Calculated properties

| crystal | space group | case | functional | remark | result | experimental value |
|---|---|---|---|---|---|---|
| Ru15B24P | P3m1, trigonal | - | r²SCAN | - | calculated density 7.98 g/cc; energy above the lowest-energy combination of other phases 132 meV/atom; cohesive energy 6.39 eV/atom; density of states at the Fermi energy 0.26 per eV per atom | - |
| SrNbO3 | Pnma | (100) surface | r²SCAN | - | vacuum work function 2.77 eV | - |
| MoCoPt2 | P4/mmm, tetragonal | - | r²SCAN | the magnetic order is undecided | largest local moment 1.93 Bohr magnetons; volume magnetization μ_0M 0.10 T; unsigned degree of spin polarisation at E_F 27 %; min(E_non-FM) − E_FM -39 meV per magnetic atom | - |
| X2-Lu2SiO5 | C2/c, monoclinic | point defect Sn_Lu | the study of a defect in HSE06 (with r2SCAN's lattice and size correction) | - | HSE06 donor ionization energy 2.66 eV; acceptor transition level of the defect above the valence band maximum (HSE06) 3.57 eV; deepest defect level from the nearest band edge (HSE06) 2.66 eV | - |
| Zr4AgN2 | Cmcm, orthorhombic | - | r²SCAN | - | E_form -1.16 eV/atom | - |
| (110) kesterite-type Cu2ZnSnSe4 surface | - | - | r2SCAN+rVV10 | - | surface energy per unit area 0.61 J m-2 | - |
| CuCd2InS4 | I-4, tetragonal | - | HSE06 | - | atomic volume 23.4 A^3/atom | - |
| Th4C3 | R-3m, rhombohedral | - | r2SCAN+D4 | the magnetic order is undecided | net magnetization 0.08 μB/atom | - |
| Ca2VO4Cl | Pbcm | F on O's site | the study of a defect in HSE06 (on r2SCAN's structures) | - | deepest defect level from the nearest band edge (HSE06) 2.11 eV; HSE06 donor transition level of the dopant below the conduction-band minimum 2.11 eV | - |
| HgZn2Te3 | Cc | (010) surface | r2SCAN+rVV10 | - | surface energy per unit area 0.35 J m-2 | - |
| R-Nb2O5 | C2/m | start: r²SCAN | GW (G0W0@r2SCAN) | - | calculated electronic band gap 4.09 eV | Nb2O5 (phase not stated): band gap 3.4 eV (n-type) |
| ordered Cd0.8Zn0.2Te | I-4m2, tetragonal | - | r2SCAN+rVV10 | - | shear modulus G 15 GPa; Young's modulus (Y) 41 GPa | - |
| Sc2NbCrC3 | Cmcm | - | r²SCAN | - | bulk modulus 187 GPa | - |
| chalcopyrite CuAlTe2 | - | elements: metals | GGA-PBEsol | - | lowest formation energy of an A_B + B_A antisite defect pair 0.88 eV | - |
| Rb2SiTe5 | I4/mcm, tetragonal | - | r2SCAN+rVV10 | - | calculated density 4.87 g/cc; energy above the lowest-energy combination of other phases 16 meV/atom; cohesive energy 2.98 eV/atom | - |
| Ca5Bi3O | P63/mcm | - | r²SCAN | the magnetic order is undecided | net magnetization 0.04 μB/atom | - |
| (001) RhZn8Si7Sb16 surface | I-4, tetragonal | - | r²SCAN | - | surface energy per unit area 0.61 J m-2 | - |
| (100) Bi2Si2O7 surface | P21/c, monoclinic | - | r²SCAN | - | surface energy per unit area 0.62 J m-2 | - |
| Sr2GaSnN | P21/m, monoclinic | - | r²SCAN | - | calculated density 4.88 g/cc; energy above the lowest-energy combination of other phases -20 meV/atom; cohesive energy 3.67 eV/atom | - |
| ordered PbSe0.5S0.5 | R-3m, rhombohedral | - | HSE06 | - | calculated minimum direct band gap 0.76 eV; calculated E_g (with SOC) 0.22 eV | PbSe0.5S0.5 (alloy, Fm-3m): band gap 0.33 eV (300 K) |
| PbZr7O16 | P1 | - | HSE06 | - | calculated electronic band gap 3.82 eV | - |
| Ba3InN | C2/m, monoclinic | - | r²SCAN | - | largest local moment 0.54 Bohr magnetons; volume magnetization μ_0M 0.00 T; unsigned degree of spin polarisation at E_F 0.00 %; min(E_non-FM) − E_FM -51 meV per magnetic atom | - |
| BaLaCuTe3 | Pnma, orthorhombic | - | the study of doping limits (r2SCAN+rVV10, against HSE06's band edges) | - | n-type doping limit below the conduction band minimum 0.22 eV; p-type Fermi level limit above E_v 0.15 eV | - |
| Y4BBr5 | C2/m, monoclinic | - | a learned potential, on slabs that it relaxed and DFT didn't | - | ⟨γ⟩_Wulff (MLIP-relaxed slabs, not DFT-relaxed) 0.34 J m-2; area fraction of the dominant facet family in the Wulff shape (MLIP-relaxed slabs, no DFT relaxation) 49 %; Wulff shape flatness (MLIP-relaxed slabs, no DFT relaxation) 1.379; Wulff shape elongation (MLIP-relaxed slabs, no DFT relaxation) 2.38; sphericity Ψ of the Wulff construction from slabs optimized with a machine-learned interatomic potential and not with DFT 0.75 | - |